Q: What does DFT-PBEsol give for a (112̄0)-oriented NiAs-type chromium monoantimonide surface in P6₃/mmc (8.0 Å thick layer)?
A: The theoretical energy gap is 0.0 eV.
Experimentally, bulk CrSb (P63/mmc) has a band gap of 0 eV (metallic, no gap).